| formula | space group | system | functional | remark | result | experiment |
|---|---|---|---|---|---|---|
| SnPdYLi | F-43m | - | LDA | - | V/N 17.8 Å3/atom | - |
| CsClF2 | Pnnm | - | PET-MAD-S 1.6 (machine-learned potential) | - | bulk modulus K 13 GPa | - |
| MoMgBr6 | R-3 | - | TM | - | V/N 26.3 Å3/atom | - |
| Sc2N | P63mc | (11-20)-plane biaxial strain: +3.6%, cell clamped out of plane | r2SCAN+D3(BJ)-ATM | - | calculated band gap 0.00 eV | - |
| NbTaIn2O8 | P2 | - | PBEsol | - | longitudinal wave velocity of the polycrystalline aggregate 6.075 km/s; transverse elastic wave velocity in the polycrystal 3.056 km/s; Debye temperature from elastic wave velocities 445.0 K | - |
| Al2Ga2Cd3ZnCa2 | C2 | +2.25% shear, axes [001] and [010] | HSE06 | - | electronic density of states near the Fermi level (within about 0.2 eV) 0.263 states/eV per atom; energy difference ΔE with respect to the unstrained lattice 1.108 meV per atom; τ_shear 0.718 GPa | - |
| YLaO3 | P-3m1 | uniaxially strained by +2% along [0001] | PBEsol | - | V/N 14.8 Å3/atom | - |
| PtMoVTi | F-43m | - | SCAN | - | electronic density of states near the Fermi level (within about 0.2 eV) 1.002 states/eV per atom; average electron speed at the Fermi level 2.573 10⁵ m/s | - |
| Be8SeO7 | P3m1 | - | PBEsol | - | birefringence (ne − no) 0.054 | - |
| Pt2Mn | Immm | with the lattice vectors of VPt2 | HSE06 | - | calculated band gap 0.00 eV | - |
| HgCd2S2Te | Imm2 | - | Stillinger-Weber (force field) | - | lowest q = 0 optical phonon frequency ν_opt (minus sign if imaginary) 67.58 cm-1 | - |
| Zn2Pt4La | I4/mmm | with the lattice vectors of LaNi4Zn2 | AM05 | - | electronic density of states near the Fermi level (within about 0.2 eV) 0.448 states/eV per atom | - |
| CaV2PdO8 | P-3 | - | TASK | doubtful | CBM effective mass 2.99 m₀ | - |
| InPd2F8 | C2/m | uniaxially strained by -0.5% along [010] | r2SCAN | - | V/N 13.6 Å3/atom | - |
| GaV5 | Cmmm | with the lattice vectors of V5Si | LDA | - | electronic density of states near the Fermi level (within about 0.2 eV) 1.040 states/eV per atom | - |
| Bi3SbSe2Te4 | R3m | uniaxially strained by +1.5% along [1-100] | HSE06+D3(BJ) | - | calculated lowest direct bandgap 0.595 eV; energy difference ΔE with respect to the unstrained lattice 1.235 meV per atom; uniaxial stress (tension positive) 0.888 GPa | - |
| ZnMg4Se2Te3 | R3m | - | PET-OMat-S (machine-learned potential) | - | polycrystalline shear modulus in the Voigt-Reuss-Hill approximation 13.86 GPa; Young's modulus (Voigt–Reuss–Hill average) 37.06 GPa; second-order elastic constant C11 57.68 GPa; second-order elastic constant C12 27.17 GPa; second-order elastic constant C13 25.30 GPa; second-order elastic constant C33 70.20 GPa | - |
| ZnMg4O5 | R-3m | pressurized to 3 GPa | DD-PBE0 | - | calculated band gap 6.60 eV | - |
| Hf3S2SeTe3 | R3 | biaxially strained by -3% in the (0001) plane | LDA | - | electronic density of states near the Fermi level (within about 0.2 eV) 0.303 states/eV per atom | - |
| Sn2TiO6 | P-31m | with the lattice vectors of ZrSn2O6 | SevenNet-l3i5 (machine-learned potential) | without LO-TO splitting | top zone-centre optical mode 584 cm-1 | - |
| Al4ZnAs4S | R3m | biaxially strained by +2.4% in the (0001) plane | r2SCAN+D3(BJ)-ATM | without LO-TO splitting | top zone-centre optical mode 451 cm-1 | - |
| Sr3CaRh6Zn2 | R3m | - | rev-vdW-DF2 | doubtful: it includes the strain energy of another functional's geometry | formation energy from the elements -0.38 eV atom⁻¹ | - |
| InAgTe2 | C2 | - | HSE06 | - | calculated band gap 0.66 eV | InAgTe2 (I-42d): band gap 0.96 eV |
| ThLi2Br6 | P-31m | - | MACE-MPA-0+D3(BJ) (machine-learned potential) | - | second-order elastic constant C44 4.10 GPa; ν (Hill average) 0.276 | - |
| Hg3BeS4 | P-43m | - | PBEsol | doubtful | average ε∞ 9.902; mean κ_lat (T = 300 K) 1.354 W/(m K); orientation-averaged phonon thermal conductivity at 300 K for isotopically pure material 1.357 W/(m K); direction-averaged n(0) 3.147 | - |
| Ni4Mg2AsP3 | Amm2 | - | r2SCAN | - | transverse elastic wave velocity in the polycrystal 2.310 km/s; Debye temperature from elastic wave velocities 325.3 K | - |
| TlPS2Se2 | P1 | - | r2SCAN+SOC | doubtful | mh* (harmonic average over directions) 0.690 m₀ | - |
| GaInS2 | Pmn21 | uniaxially strained by -1.6% along [010] | r2SCAN0 | - | calculated band gap 3.76 eV | - |
| CrW2CN2 | C2 | at 5 GPa | r2SCAN | without LO-TO splitting | top zone-centre optical mode 725 cm-1 | - |
| ZrGe2O6 | P-31m | - | r2SCAN | - | cell length a 4.879 Å; unit-cell parameter c 4.580 Å; mass per unit volume 5.848 g/cc; mean nearest-neighbour distance 1.918 Å | - |
| In3Co3Ir3HfLu2 | Imm2 | - | PBEsol | not the ground state | electronic density of states near the Fermi level (within about 0.4 eV) 0.492 states/eV per atom; degree of spin polarisation around EF 18.48 %; maximum phonon frequency at Γ (simulation cell) 195.3 cm-1; largest local magnetic moment (spin contribution) 0.584 μ_B; enthalpy of mixing ΔH_mix from the F-43m end members LuIrCoIn and HfIrCoIn -10.35 meV per atom | - |
| Ba2SiAl | R3m | on the lattice of Ba2GaAl | HISS | - | calculated band gap 0.00 eV | - |